Computed values

Task: estimate the DFT-r2SCAN result for tetragonal Rh4Pt4Sb (space group I4/mmm).
Answer: CIE L* 86, a* coordinate in CIELAB color space 0.00, CIELAB b* (+ yellow, − blue) 1 and CIELAB chroma C* 1

Q: What does r2SCAN+rVV10 give for tetragonal Ba2HTeF (space group I-4m2)?
A: The mean Ba Bader volume is 26.7 Å3, the mean H Bader volume is 13.0 Å3, the mean Te Bader volume is 49.8 Å3 and the mean F Bader volume is 15.4 Å3.

Task: estimate the DFT-r2SCAN result for LaAg4Au (space group F-43m).
Answer: imaginary part of the interband dielectric function at 0.5 eV 163, imaginary part of the interband dielectric function at 0.75 eV 53, imaginary part of the interband dielectric function at 1 eV 20, imaginary part of the interband dielectric function at 1.25 eV 6.9, imaginary part of the interband dielectric function at 1.5 eV 7.5 and imaginary part of the interband dielectric function at 2 eV 14

Q: What does r2SCAN+rVV10 give for monoclinic C14H11O4Rb (space group C2/c)?
A: The hole effective mass along b is 1.3 mₑ, the effective hole mass along a direction tilted 4° from the c axis is 2.7 mₑ and the m_h* (4° from a*) is 28 mₑ.

Task: estimate the r2SCAN shifted to the HSE06 gap result for monoclinic copper diphosphide (space group P2_1/c).
Answer: long-wavelength refractive index 3.61, optical dielectric constant 13.1, real part of the complex refractive index at 589 nm 4.45, birefringence in the long-wavelength limit 0.124, refractive-index anisotropy at 589 nm 0.344 and absorption threshold for vertical transitions at α = 1 μm⁻¹ 1.91 eV
Measurements on CuP2 (monoclinic, P21/c) find an electronic permittivity of 10.5 (film, 300 K, spectroscopic ellipsometry).

Task: estimate the DFT-r2SCAN result for tetragonal V2WAl (space group P4/mmm).
Answer: unscreened free-electron (Drude) plasma energy 2.71 eV, lowest principal unscreened plasma frequency 1.59 eV, lowest-energy plasmon 20.96 eV, opaque-surface solar absorptance α_sol 41 %, T_lum (film thickness 10 nm) 14 % and spectral extent of optical hyperbolicity 0.01 eV

Q: What does r2SCAN+rVV10 give for tetragonal BaMgAgBi2 (space group I-4m2)?
A: The principal component of the electric field gradient at the barium site is 2.80 ×10²¹ V/m², the barium electric field gradient (EFG) asymmetry parameter is 0.00, the Ba quadrupolar coupling constant C_Q (absolute value) is 16.0 MHz, the highest pure quadrupole resonance frequency of barium is 7.98 MHz, the principal component of the electric field gradient at the magnesium site is 0.21 ×10²¹ V/m² and the magnesium electric field gradient (EFG) asymmetry parameter is 0.00.

Task: estimate the DFT-r2SCAN result for Sr3YB24 (space group Pmmm).
Answer: imaginary part of the interband dielectric function at 0.5 eV 9.0, imaginary part of the interband dielectric function at 0.75 eV 6.8, imaginary part of the interband dielectric function at 1 eV 5.4, imaginary part of the interband dielectric function at 1.25 eV 2.0, imaginary part of the interband dielectric function at 1.5 eV 0.97 and imaginary part of the interband dielectric function at 2 eV 0.79

Task: estimate the DFT-HSE06 result for CsCaCrF6 (space group Imma).
Answer: theoretical E_g^dir 5.41 eV

Task: estimate the DFT-r2SCAN result for tetragonal TiTa3Mn4 (space group P4/mmm).
Answer: d ln M/d ln V 10.5 and B 230 GPa

Q: What does r2SCAN+U give for cubic Cu6CoO8 (space group Fm-3m)?
A: The real part ε_1 of the complex permittivity for 633 nm light is 4.2 and the imaginary dielectric function ε_2(633 nm) is 2.0.

Task: estimate the DFT-r2SCAN result for cubic cadmium hexafluorozirconate (space group Fm-3m).
Answer: V/N 18.9 A^3/atom